Computed values

Task: estimate the PET-MAD-S 1.6 (machine-learned potential) result for InGa5P3Sb3 in P3m1, trigonal (biaxial ε∥ = -3%, (11-20) plane).
Answer: volume 24 Å³ per atom

Task: estimate the rVV10 result for As4Se3SBr4 in Cm, monoclinic.
Answer: volume 27 Å³ per atom

Task: estimate the vdW-DF-C09 result for K2CaGeO4 in I-4, tetragonal.
Answer: volume 17 Å³ per atom

Task: estimate the hybrid DFT (HSE06) result for ordered BaAl0.5Ga1.5Te4 in P-42m, tetragonal.
Answer: volume 36 Å³ per atom

Task: estimate the rigid-ion Morse (force field) result for ilmenite magnesium titanate (under uniaxial strain of -3% in the [0001] direction).
Answer: volume 10 Å³ per atom
Experiment gives unstrained MgTiO3 (R-3) a volume of 10.25 Å³/atom (diffraction).

Task: estimate the DFT (r2SCAN) result for CaTlO6Cl in P312, trigonal.
Answer: volume 13 Å³ per atom

Q: What does WC give for CsInW2O8 in P-3m1, trigonal (biaxial ε∥ = -3%, (10-10) plane)?
A: The volume is 20 Å³ per atom.

Q: What does PET-MAD-S 1.6 (machine-learned potential) give for gahnite (zinc aluminate) (biaxial ε∥ = -1%, (001) plane)?
A: The volume is 9 Å³ per atom.
In experiments on unstrained ZnAl2O4 (Fd-3m), the volume is 9.44 Å³/atom (diffraction).